At the LDA (VWN)+U level, monoclinic chromous fluoride (P21/c) shows a maximum spin magnetic moment on a single atom of 3.361 μB. Measurements on it find an ordered moment of 4 μB (distorted rutile, for Cr).
At the PBE level, a two-dimensional (2D) nanosheet of GdLaBr6 shows a maximum spin magnetic moment on a single atom of 6.767 μB.
At the PW91 level, tetragonal chromium(III) nitride (I4/mmm) (+2.4% biaxial strain in the (001) plane, other dimensions held) shows a maximum spin magnetic moment on a single atom of 2.092 μB. Experimentally, unstrained CrN (orthorhombic, Pnma) has an ordered moment of 2.4 μB (for Cr).
According to r2SCAN, LiFeNbO4 (Imma) (spins ferromagnetic) has a maximum spin magnetic moment on a single atom of 3.736 μB.
At the BLYP level, a two-dimensional (2D) nanosheet of vanadium(IV) sulfide (on the lattice of NbS2) shows a maximum spin magnetic moment on a single atom of 0.869 μB.
At the rev-vdW-DF2 level, hexagonal Co6ZrNiGe5 (P-6m2) shows a maximum spin magnetic moment on a single atom of 0.124 μB.
At the LDA+U level, orthorhombic Li3CuF6 (Pna21) shows a maximum spin magnetic moment on a single atom of 1.138 μB.
At the r2SCAN level, Mg2Mn3O5 (C2/m) shows a maximum spin magnetic moment on a single atom of 4.500 μB.
At the PBE level, CrVO4-type ferric orthophosphate (+2% biaxial strain in the (001) plane, other dimensions held) shows a maximum spin magnetic moment on a single atom of 3.995 μB, a strain energy per atom of 6.486 meV atom⁻¹ and a mean in-plane stress (negative in compression) of 4.923 GPa. Experiment gives FePO4 (Pnma) an ordered moment of 4.15 μB (for Fe, at 2 K, by neutron diffraction, on a powder).
According to PBE, a two-dimensional (2D) nanosheet of CdCoBr4 (-1% biaxial strain in its plane) has a maximum spin magnetic moment on a single atom of 2.486 μB, an average in-plane stress (tensile positive) of -0.440 N/m, an electronic DOS in a window of about ±0.2 eV centered on the Fermi energy of 1.115 states/eV per atom and a degree of spin polarisation around EF of -99.25 %.
According to optB86b-vdW+U, orthorhombic MnAlF5 (Cmcm) (spins ferromagnetic) has a maximum spin magnetic moment on a single atom of 4.705 μB. In the lab, MnAlF5 (phase not stated) shows an ordered moment of 4.05 μB (for Mn, 1.2 K).
According to PBE, orthorhombic FeAg12Cd3 (Pmm2) has a maximum spin magnetic moment on a single atom of 3.070 μB.